First-principles data

- rock salt ZnO, [111] axis strained uniaxially by -1.5%: DFT-HSE06 cell volume per atom 9.7 A^3/atom [experiment: unstrained ZnO (P63mc): volume = 11.90 Å³/atom (293 K, diffraction)]
- La2AsN [P4/mmm]: DFT-PBEsol cell volume per atom 23.8 A^3/atom
- PS3F [Pc], (100) biaxial strain, ε = +3.6%: r2SCAN+D3(BJ) cell volume per atom 23.3 A^3/atom
- InBiSb2S3Te3 [Cm], Cm order with 67% unlike pairs: rev-vdW-DF2 cell volume per atom 28.8 A^3/atom
- TiFe6Ge4Si2 [P6/mmm]: DFT-PBEsol (remark: doubtful) cell volume per atom 12.5 A^3/atom
- Cd2ZnSe2Te [P3m1]: MACE-MPA-0 (machine-learned potential) cell volume per atom 30.0 A^3/atom
- Sc2C [P-3m1]: DFT-r2SCAN cell volume per atom 18.1 A^3/atom
- CsNaGeF6 [P312]: PET-MAD-S 1.6 (machine-learned potential) cell volume per atom 18.8 A^3/atom